First-principles data

formula; space group; case; functional; remark; result; experiment
cubic NaI; Fm-3m; +2.4% biaxial strain in the (001) plane; GGA-PBE; -; "strain energy 3.702 meV per atom; half-trace of the in-plane stress tensor (compression negative) 0.669 GPa"; -
cubic PbTiO₃; -; -; GGA-PBEsol; -; calculated electronic band gap 1.6 eV; -
Mo3VS2Te6; Pmm2; -; DFT-LDA; -; volume 23 A^3/atom; -
tetragonal FeSe; P4/nmm; on the lattice of FeTe; rVV10; -; "N(E) within ~0.2 eV of E_F 0.792 states/eV per atom; average v_F 2.344 10⁵ m/s"; -
orthorhombic ordered Cd₀.₅Mg₀.₅BrI; Pmm2; +3.6% shear strain between [010] and [001]; PBE+D3(BJ); -; "strain energy 1.005 meV per atom; σ_shear 0.249 GPa"; -
orthorhombic ordered Hf₀.₅Ti₀.₅Ge; Amm2; -; MS2; doubtful: it includes the strain energy of another functional's geometry; formation energy from the elements -0.5 eV per atom; -
orthorhombic Li₂Ni₂SnO₆; Cmce; -; PBE+U; -; "a 8.825 Å; lattice parameter b 5.319 Å; c-axis lattice parameter 10.08 Å"; -
orthorhombic Ti₂N₂O; Cmc2₁; -; GGA-PBEsol; -; "G_VRH 27.90 GPa; Young's modulus (Voigt–Reuss–Hill average) 76.81 GPa; Poisson's ratio ν_H in the Hill approximation 0.377; speed of sound (longitudinal, polycrystalline) 7.030 km/s; transverse wave speed c_T in a polycrystalline solid 3.127 km/s"; -
hexagonal Be₂Mn; P6₃/mmc; -0.8% biaxial strain in the (0001) plane; GGA-PBEsol; -; "a 4.093 Å; c-axis lattice parameter 6.741 Å; mass per unit volume 4.955 g/cm^3; mean nearest-neighbour distance 2.144 Å; shortest center-to-vertex distance in the Mn coordination polyhedron 2.390 Å; longest Mn–X distance (X = first-shell neighbor) 2.558 Å"; "unstrained Be2Mn (MgZn2 type (C14), P63/mmc): a = 4.23, c = 6.91 Å; unstrained Be2Mn (P63/mmc): density = 4.494 g/cm³ (X-ray density)"
orthorhombic Mg₇SiN₆; Ibam; +1.6% biaxial strain in the (001) plane, other dimensions held; GGA-PBE; -; calculated electronic band gap 1.4 eV; -
CdIn2SiO6; P-6m2; -; PBE+D3(BJ); -; formation energy from the elements -1.6 eV per atom; -
tetragonal IrRhAl₂; P4/mmm; +2% biaxial strain in the (001) plane; r²SCAN; without LO-TO splitting; highest phonon wavenumber at q = 0 (without LO–TO splitting) 417 cm^-1; -
rhombohedral Al₄C₃; -; -; PBE+D3; -; average electron effective mass 0.34 m_e; -
ordered GeS₀.₅Se₀.₅; -; nanosheet, +4% uniaxial strain along a shortest lattice vector; LAK; doubtful; ionization potential 4.4 eV; -
trigonal Ag₂PtF₆; P-3m1; -; PET-MAD-S 1.6+D3(BJ) (machine-learned potential); -; lowest zone-center optical phonon frequency (negative if imaginary) -84.59 cm^-1; -
Au2ZnSnTe4; I-42m; +3.38% shear strain between [110] and [001]; PBEsol+D3; -; calculated electronic band gap 0.0 eV; -
trigonal Ba₃Si₆N₂O₁₂; P-3; +2% uniaxial strain along [1-100]; r²SCAN; doubtful; direction-averaged hole mass m_h (harmonic mean) 1.942 m_e; -
tetragonal SrC2; I4/mmm; -1.5% uniaxial strain along [110]; r²SCAN; -; volume 19 A^3/atom; unstrained SrC2 (I4/mmm): volume = 19.09 Å³/atom (diffraction)
β-quartz SiO₂; -; +0.75% uniaxial strain along [1-100]; non-SCC DFTB (tight binding); -; volume 13 A^3/atom; unstrained SiO2 (P6222): volume = 13.23 Å³/atom (diffraction)
trigonal MgCdZnSe₃; P3m1; on the lattice of MgCdZnS3; PBE+D3(BJ); -; average electron effective mass 0.14 m_e; -
CdNiTiTe4; -; sheet; r²SCAN; doubtful; WF 4.9 eV; -
hexagonal KCo₂Zn₆In₃; P6/mmm; -; GGA-PBE; -; "a 8.658 Å; c-axis lattice parameter 3.972 Å"; -
trigonal Mo₂Cr₂CN₃; P3m1; -; r²SCAN; doubtful; N(E) within ~0.2 eV of E_F 0.447 states/eV per atom; -
orthorhombic GeBi₂SeTe₃; Imm2; -; r2SCAN+SOC; -; volume 34 A^3/atom; -